orthorhombic PbSnHgSe3 (#44) by hybrid DFT (HSE06) => theoretical energy gap 0.00 eV
trigonal Rb2CuCrCl6 (#164), collinear up-up-down state by ωB97X => theoretical energy gap 7.10 eV
Pb2CdSnS4 (R-3m), on the lattice of Pb2CdSnSe4 by HISS => theoretical energy gap 1.24 eV
monoclinic TlAgCdS2 (#13) by hybrid DFT (HSE06) => theoretical energy gap 1.64 eV
monoclinic SrAg2Se2 (#15) by hybrid DFT (HSE06) => theoretical energy gap 1.30 eV
monoclinic NaCN (#9), P = 0.5 GPa by hybrid DFT (HSE06) => theoretical energy gap 6.62 eV
orthorhombic CaZrO3, uniaxial strain ε = -0.8% along [010] by CAM-B3LYP => theoretical energy gap 8.85 eV
AgAuNiSn (P3m1), at 10 GPa by WC => theoretical energy gap 0.00 eV
ScGaBr6 (Fm-3m), on the lattice of YGaBr6 by DFT (r2SCAN) => theoretical energy gap 0.66 eV
B4P3As (P3m1) by GW (G₀W₀@r²SCAN) => theoretical energy gap 1.68 eV
rhombohedral LiAl2TaO6 (#148) by hybrid DFT (HSE06) => theoretical energy gap 5.95 eV
orthorhombic CS2 (#64), P = 1.5 GPa by DD-r²SCANH => theoretical energy gap 4.78 eV
trigonal Pb2Bi2S3Po2 (#164) by HISS => theoretical energy gap 0.77 eV
monoclinic In2Ga3P4As (#8), uniaxial [100] strain of +2%, laterally clamped by MS-PBEl => theoretical energy gap 0.93 eV
orthorhombic Au8In2SnPbSb4 (#65), strained +1.5% in shear between [100] and [010] by hybrid DFT (HSE06) => theoretical energy gap 0.00 eV
rhombohedral La2GeI2 (#166), P = 2 GPa by hybrid DFT (HSE06) => theoretical energy gap 0.60 eV
M'-YTaO4 (P2/c), +2.4% shear strain between [100] and [010] by DFT (r2SCAN) => theoretical energy gap 4.59 eV; vs experiment: YTaO4 (P2/c): optical gap = 5.1 eV (at an unstated temperature, from absorption and luminescence, on a powder)
rhombohedral Zr2Mo2C3N (#166) by hybrid DFT (HSE06) => theoretical energy gap 0.00 eV
rhombohedral Al2B3P4As (#160), (0001) in-plane biaxial strain of -3%, no out-of-plane cell relaxation by hybrid DFT (HSE06) => theoretical energy gap 0.48 eV
AuCd2InS4 (I-42m) by DFT (LDA) => theoretical energy gap 0.00 eV
TaSn3S3Se5 (Pm) by rev-vdW-DF2 => theoretical energy gap 0.00 eV
orthorhombic ZnNi5 (#65), uniaxial strain ε = -3% along [100] by hybrid DFT (HSE06) => theoretical energy gap 0.00 eV
orthorhombic Ti6W5Ru (#71) by DFT (LDA) => theoretical energy gap 0.00 eV
Al7PSb6 (I-4m2), +1.5% uniaxial strain along [100], other dimensions held by hybrid DFT (HSE06) => theoretical energy gap 1.36 eV